calcium scandate (CaSc2O4) in Pnma, No. 62 | AMSET without the carriers' screening of phonons (r2SCAN's bands fitted to HSE06's, with spin-orbit coupling) | μe (AMSET, 900 K): 3 cm² V⁻¹ s⁻¹ | AMSET-calculated power factor (PF) at 900 K, maximised over electron concentration: 2.2 μW/(cm K²) | thermoelectric power from AMSET for 10¹⁹ electrons/cm³ at 900 K: -409 uV/K | zT_max (n-type, 900 K, assumed κ_lat): 0.17 | electron mobility μe at 900 K along the second-highest-mobility axis (AMSET): 2 cm² V⁻¹ s⁻¹ | intrinsic electron–polar-phonon scattering rate at 900 K: 642.7 per ps
C14 HfFe2 in P63/mmc | r2SCAN | bulk modulus K: 150 GPa
hafnium trisulfide (HfS3) in P2_1/m, No. 11 | HSE06 | assured m*_DOS,h (HSE06): 1.99 m₀ | mean intralayer hole effective mass with the HSE06 hybrid functional: 0.621 m₀
Y6UO12 in R-3 | HSE06 | magnetic moment: 0.0 μB per atom
Be2MgP2 in P-3m1, No. 164 | r2SCAN | bulk modulus K: 94 GPa
CsS3 in P-1, No. 2 | r2SCAN | atomic volume: 32 Å³/atom [experiment: volume = 30.64 Å³/atom (diffraction)]
LiNbO3-type zinc metatitanate in R3c, No. 161 | r2SCAN's bands fitted to HSE06's (with spin-orbit coupling) | input bandgap (HSE06+SOC): 4.48 eV
MgGeP2 in I-42d | r2SCAN, at 300 K with vibrations | phonon-corrected volume V at room temperature from the r2SCAN meta-GGA: 22.20 Å³/atom
Ta9Ti7Ba6O42 in Cm, No. 8 | r2SCAN, from the optical spectrum | free-carrier plasma frequency ωp: 0.95 eV
molybdenum ditelluride (MoTe2) in R3m, No. 160 | QSGW with the vertex | vertex-corrected QSGW band gap: 0.82 eV | lowest direct QP bandgap (QSGW incl. vertex correction): 1.44 eV [experiment: MoTe2 (P63/mmc): band gap = 1.0 eV (single crystal, resistivity versus temperature), smallest direct gap = 1.06 eV (roughly, as the A exciton's energy, at an unstated temperature, by spectroscopic ellipsometry, on exfoliated multilayer flakes)]
WSn3O6 in R-3, No. 148 | HSE06 | enthalpy of formation: -1.5 eV per atom
neodymium oxyselenide (Nd2O2Se) in P-3m1, No. 164 | r2SCAN | εs: 14
CuHf3Si3(312) surface in C2/m, No. 12 | r2SCAN | work function: 3.9 eV
LiInTeS in I212121 | phonons at Γ and the response to a field (r2SCAN+rVV10) | relative permittivity εr (static, AMSET input): 8.9 | effective polar optical phonon energy: 31 meV
La3Ir3O11 in Pn-3 | r2SCAN (remark: the magnetic order is undecided) | magnetic moment: 0.0 μB per atom
Ti2BC in Cmcm, No. 63 | r2SCAN | atomic volume: 11 Å³/atom
RhNb5 in Cmmm, No. 65 | PBEsol | ρ: 9.37 g/cc | E_hull (compound itself excluded from the hull): 18 meV/atom | DOS at the Fermi level: 0.82 per eV per atom
ZrAgKTe3 in Cmcm, No. 63 | r2SCAN+rVV10 | ρ: 5.73 g/cc | E_hull (compound itself excluded from the hull): 35 meV/atom | cohesive energy of the solid: 3.84 eV per atom
In2CdGeN4 in Pmn2_1, No. 31, temperature: 300, bands: hse06, carriers: holes, doping: 19 | strained cells' stresses (r2SCAN) | longitudinal elastic constant cl (input to AMSET): 237 GPa
CdBe2Se3 in Cc | Boltzmann equation in r2SCAN | fractional contribution of intermode tunnelling to κph at room temperature from the phonon Boltzmann equation in r2SCAN: 1.52 % | κL,max/κL,min at room temperature (r2SCAN, BTE): 1.10 | minimum principal component of κph(300 K) from the BTE at the r²SCAN level: 7.91 W m-1 K-1 | ⟨Γ/ω⟩ (phonon BTE, r2SCAN, 300 K): 0.86 % | average lattice thermal conductivity at room temperature from the Boltzmann transport equation with r2SCAN: 8.26 W m-1 K-1
fingerite (V6Cu11O26) | PBEsol+U, on the structure from r2SCAN+U | ε_inf: 5.74
Pb3CuZr5 in P6_3/mcm, No. 193 | r2SCAN | G-modulus: 66 GPa | modulus of elasticity: 165 GPa
SnNi5As2 in I4/mmm, No. 139 | r2SCAN | enthalpy of formation: -0.1 eV per atom
ReNbSi(101) surface in Ima2, No. 46 | r2SCAN | E_surf: 2.3 J/m^2